Simulation summary

PtSeS [P3m1] was studied in DFT-LDA, where its density of states within about 0.4 eV of the Fermi level equals 0.186 states/eV per atom.
In the lab, UAuSn (alloy, P63/mmc) shows an ordered moment of 1.1 μB (for U, neutron powder diffraction). Within r2SCAN meta-GGA, UAuSn [P63/mmc] is found to have a density of states within about 0.4 eV of the Fermi level of 0.884 states/eV per atom, a spin polarisation near the Fermi level of 35.55 % and a largest spin moment on one atom of 2.611 μB.
Nb2AgRuIr2Cu2 [Pmmm] (2 + 2 superlattice) was studied in r2SCAN meta-GGA, where its mean distance from Ag to its 12 nearest neighbours equals 2.751 Å.
Within r2SCAN meta-GGA, SrCaVO$_{3}$ [P2/c] (2 + 2 superlattice) (remark: not the ground state) is found to have a computed band gap of 0.64 eV.
MgPb$_{2}$SnSe$_{4}$ [C2/m] was studied in HSE12, where its computed band gap equals 0.88 eV.
Hf$_{2}$GaB [R3m] was studied in HSE06 hybrid DFT, where its computed band gap equals 0.00 eV.
ordered Zr$_{0.5}$Ti$_{0.5}$PtSi$_{2}$ [C2/m] (2 + 2 superlattice) was studied in r2SCAN meta-GGA, where its mean distance from Zr to its 10 nearest neighbours equals 2.921 Å and its mean distance from Ti to its 10 nearest neighbours equals 2.879 Å.
NdPt2Ge2 [I4/mmm] was studied in r2SCAN meta-GGA (remark: doubtful: the cell isn't fully relaxed), where its density of states within about 0.4 eV of the Fermi level equals 1.037 states/eV per atom, its spin polarisation near the Fermi level equals 41.48 % and its largest spin moment on one atom equals 2.899 μB.
Within SCAN, a sheet of InGaSe2 (remark: doubtful) is found to have an electron affinity of 4.11 eV.
Within SevenNet-0 (machine-learned potential), TbYCuInC [Pmm2] (2 + 2 superlattice) is found to have a volume of 20.4 Å³/atom.
Within r2SCAN meta-GGA, BeCu$_{2}$SiS$_{4}$ [Amm2] is found to have a volume of 16.6 Å³/atom.
Within DFT (PBEsol), SrCu$_{3}$Si [P4/nmm] is found to have a density of states within about 0.4 eV of the Fermi level of 0.436 states/eV per atom and a highest zone-centre vibration of the computed cell of 356.8 cm⁻¹.